First-principles data

Task: estimate the r2SCAN+SOC result for LaScAu4In2 (R-3m, no. 166).
Answer: density of states within about 0.4 eV of the Fermi level 0.423 states/eV per atom

As measured, undoped BaCu2SnS4 (P3221) has a band gap of 1.96 eV (powder).
Q: What does HSE06 hybrid DFT give for Br substituting for S (site 1 of 2) in BaCu2SnS4 (P3121) (1 in 12) (remark: doubtful: a hybrid seldom loses a moment, so this one has probably kept a false state from its start)?
A: The computed widest gap near the Fermi level is 0.831 eV, the computed gap between filled and empty levels is 0.000 eV, the net spin moment of the cell is 0.000 μB and the largest spin moment on one atom is 0.000 μB.

Task: estimate the GAM result for a neutral interstitial hydrogen atom (H_{i}) in CsMnVCl6 (P312, no. 149) (27-atom supercell).
Answer: density of states within about 0.4 eV of the Fermi level 0.427 states/eV per atom, spin polarisation near the Fermi level 100 %, net spin moment of the cell 22 μB and largest spin moment on one atom 4.545 μB

Q: What does r2SCAN meta-GGA give for magnesium incorporated on the lutetium sublattice (Mg_{Lu}) in La2YLuO6 (P21/c, no. 14) (substituted fraction x = 1/4)?
A: The substitution energy is 5.10 eV.